At the DFT (LDA) level, rhombohedral Bi2Te2Se (R-3m, #166) (-4.5% (0001) biaxial strain, out-of-plane dimension fixed) shows a wavenumber of the lowest-lying optical phonon at the Brillouin zone centre (negative if imaginary) of 50.09 cm-1.
According to PET-MAD-S 1.6 (machine-learned potential), Ge9Si (I-4m2) (+3.6% shear strain between [001] and [100]) has a wavenumber of the lowest-lying optical phonon at the Brillouin zone centre (negative if imaginary) of 60.06 cm-1.
According to SevenNet-l3i5 (machine-learned potential), tetragonal samarium titanium aluminum oxide Sm2TiAlO6 (P4/mmm, #123) has a wavenumber of the lowest-lying optical phonon at the Brillouin zone centre (negative if imaginary) of -61.94 cm-1.
At the DFT-PBE level, orthorhombic CsTlBrF2 (Imm2, #44) shows a wavenumber of the lowest-lying optical phonon at the Brillouin zone centre (negative if imaginary) of -30.46 cm-1.
At the GFN1-xTB (tight binding) level, orthorhombic CSi9 (Imm2, #44) shows a wavenumber of the lowest-lying optical phonon at the Brillouin zone centre (negative if imaginary) of 107.8 cm-1.
According to PET-OMat-S (machine-learned potential), tetragonal rubidium gold indium iodide Rb2AuInI6 (P4/mmm, #123) has a wavenumber of the lowest-lying optical phonon at the Brillouin zone centre (negative if imaginary) of 11.19 cm-1.
At the DFT-PBEsol level, a free-standing 2D crystal of tin sulfide SnS2 (biaxial in-plane strain ε = +3%) shows a wavenumber of the lowest-lying optical phonon at the Brillouin zone centre (negative if imaginary) of 191.9 cm-1.
According to DFT-PBEsol, a free-standing 2D crystal of ZrSnS2Se2 has a wavenumber of the lowest-lying optical phonon at the Brillouin zone centre (negative if imaginary) of 20.78 cm-1.
At the PET-OMat-S (machine-learned potential) level, orthorhombic hafnium tungsten nitride HfWN2 (Imm2, #44) shows a wavenumber of the lowest-lying optical phonon at the Brillouin zone centre (negative if imaginary) of 106.0 cm-1.
According to Stillinger-Weber (force field), monoclinic Zn2Hg2SeTe3 (Cm, #8) has a wavenumber of the lowest-lying optical phonon at the Brillouin zone centre (negative if imaginary) of 38.80 cm-1.
At the MEAM (force field) level, rock-salt TiN (Fm-3m) (+0.75% uniaxial strain along [110]) shows a wavenumber of the lowest-lying optical phonon at the Brillouin zone centre (negative if imaginary) of 464.1 cm-1.
At the PET-MAD-S 1.6 (machine-learned potential) level, cubic SrTiO3 (Pm-3m) shows a wavenumber of the lowest-lying optical phonon at the Brillouin zone centre (negative if imaginary) of -67.67 cm-1.
At the EAM (force field) level, FeCoNi2 (R-3m) shows a wavenumber of the lowest-lying optical phonon at the Brillouin zone centre (negative if imaginary) of 88.09 cm-1.
According to DFT-PBEsol, cubic Ca3CTe (Pm-3m, #221) has a wavenumber of the lowest-lying optical phonon at the Brillouin zone centre (negative if imaginary) of 75.97 cm-1.
According to DFT-PBEsol, Sc3Zn (Pm-3m) has a wavenumber of the lowest-lying optical phonon at the Brillouin zone centre (negative if imaginary) of 132.8 cm-1.
At the PET-MAD-S 1.6 (machine-learned potential) level, trigonal In2AlP2As (P-3m1, #164) shows a wavenumber of the lowest-lying optical phonon at the Brillouin zone centre (negative if imaginary) of 80.57 cm-1.
According to DFT-PBE, Ta2O5 (Cmmm) (+2% uniaxial strain along [010]) has a wavenumber of the lowest-lying optical phonon at the Brillouin zone centre (negative if imaginary) of 15.58 cm-1, an average ε_∞ of 5.437 and a long-wavelength index of refraction (isotropic average) of 2.332. In the lab, unstrained Ta2O5 (phase not stated) shows an electronic permittivity of 4.84 (from refractive index squared) and a refractive index of 2.28 (at 400 nm).
At the MACE-MPA-0 (machine-learned potential) level, CdZnO2 (P3m1) (+1.5% biaxial strain in the (0001) plane, other dimensions held) shows a wavenumber of the lowest-lying optical phonon at the Brillouin zone centre (negative if imaginary) of 71.43 cm-1.
According to DFT-PBE, trigonal SnGePb4 (P3m1, #156) has a wavenumber of the lowest-lying optical phonon at the Brillouin zone centre (negative if imaginary) of 19.36 cm-1.
According to SevenNet-l3i5 (machine-learned potential), Hg4TeO7 (F-43m) has a wavenumber of the lowest-lying optical phonon at the Brillouin zone centre (negative if imaginary) of -48.76 cm-1.
According to PET-MAD-S 1.6 (machine-learned potential), ZrSiO4 (Cmmm) (on the lattice of GeSiO4) has a wavenumber of the lowest-lying optical phonon at the Brillouin zone centre (negative if imaginary) of -196.1 cm-1.
At the DFT-r2SCAN level, tetragonal RuIrGeSi (P4mm, #99) shows a wavenumber of the lowest-lying optical phonon at the Brillouin zone centre (negative if imaginary) of 32.70 cm-1.
According to MACE-MPA-0 (machine-learned potential), rhombohedral ruthenium cobalt nickel silicide Ru2CoNiSi8 (R3m, #160) has a wavenumber of the lowest-lying optical phonon at the Brillouin zone centre (negative if imaginary) of 56.09 cm-1.
According to DFT-r2SCAN, a sheet of WMoTe4 (+1.6% biaxial strain in its plane) has a wavenumber of the lowest-lying optical phonon at the Brillouin zone centre (negative if imaginary) of 71.93 cm-1.
According to SevenNet-0 (machine-learned potential), tetragonal sodium lanthanum hafnium oxide NaLaHf2O6 (P4/mmm, #123) has a wavenumber of the lowest-lying optical phonon at the Brillouin zone centre (negative if imaginary) of -64.96 cm-1.
At the PET-OMat-S+D3(BJ) (machine-learned potential) level, rhombohedral Sb2STe2 (R3m, #160) (at a pressure of 6 GPa) shows a wavenumber of the lowest-lying optical phonon at the Brillouin zone centre (negative if imaginary) of 70.09 cm-1.
At the PET-OMAD-S (machine-learned potential) level, tetragonal tin oxide SnO2 (P42/nmc, #137) shows a wavenumber of the lowest-lying optical phonon at the Brillouin zone centre (negative if imaginary) of 12.79 cm-1.
At the DFT-PBEsol level, hexagonal intermetallic BaAlGa (P-6m2, #187) shows a wavenumber of the lowest-lying optical phonon at the Brillouin zone centre (negative if imaginary) of 85.48 cm-1.
According to MACE-MPA-0 (machine-learned potential), monoclinic vanadium iron tin germanide VFe5Sn2Ge2 (Cm, #8) has a wavenumber of the lowest-lying optical phonon at the Brillouin zone centre (negative if imaginary) of 70.05 cm-1.
According to DFT-PBEsol, trigonal aluminum yttrium oxide AlYO3 (P3m1, #156) (+2% (0001) biaxial strain, out-of-plane dimension fixed) has a wavenumber of the lowest-lying optical phonon at the Brillouin zone centre (negative if imaginary) of 135.7 cm-1 and an average ε_∞ of 4.129. In the lab, unstrained AlYO3 (orthorhombic distorted perovskite (Pbnm), Pnma) shows an electronic permittivity of 3.7 (single crystal, along c, 300 K, spectroscopic ellipsometry).
At the DFT-PBEsol level, orthorhombic strontium hydride SrH2 (Pnma, #62) (same cell size and shape as BaH2) shows a wavenumber of the lowest-lying optical phonon at the Brillouin zone centre (negative if imaginary) of 50.95 cm-1, an average ε_∞ of 4.084 and a long-wavelength index of refraction (isotropic average) of 2.021.
At the DFT-r2SCAN level, MoRuSi (F-43m) shows a wavenumber of the lowest-lying optical phonon at the Brillouin zone centre (negative if imaginary) of 225.2 cm-1.